Computed values

YSI (R3̄m) by HSE06+BSE => binding energy of the first direct exciton 0.436 eV, photon energy of the first optically allowed exciton resonance 3.273 eV, real part of the complex refractive index at 589 nm with excitonic effects 2.437
W4C3 (I4/mmm) by MACE-MPA-0 (machine-learned potential) => heat of formation 0.1 eV atom⁻¹
W₂Co₆AlCu₃ (I4mm) by DFT-PBEsol => heat of formation 0.0 eV atom⁻¹
MgS (P3m1) by DFT-PBEsol => atomic volume 23 A^3/atom; vs experiment: MgS (Fm-3m): volume 17.61 Å³/atom (diffraction)
Sc4Bi3SbSe4 (I4mm) by DFT-PBEsol => electronic density of states near the Fermi level (within about 0.4 eV) 0.460 states/eV per atom, Hill-averaged shear modulus G_H 34.64 GPa, E_Hill 86.14 GPa, highest Γ-point phonon frequency of the simulation cell 243.0 cm⁻¹, ΔE_mix vs. P4/nmm ScSbSe and P4/nmm ScBiSe 1.999 meV atom⁻¹, VRH Poisson's ratio 0.243
Na4Zn (I4/mmm) by DFT-HSE06 => heat of formation 0.1 eV atom⁻¹
WRuCoIr (Pmmm) by PET-OMat-S (machine-learned potential) => compression modulus 293 GPa
baddeleyite-type hafnium(IV) oxide, P = 2 GPa by DFT-r2SCAN => lattice parameter a 5.091 Å, cell length b 5.179 Å, c-axis lattice parameter 5.263 Å, density 10.21 g/cm^3, average nearest-neighbor distance 2.071 Å, shortest O–X distance (X in the first shell) 2.040 Å; vs experiment: HfO2 (P21/c): a = 5.116, b = 5.172, c = 5.295 Å (on the paper's own axes); HfO2 (monoclinic, baddeleyite type, P21/c) at ambient pressure: density 10.108 g/cm³ (298 K, X-ray density)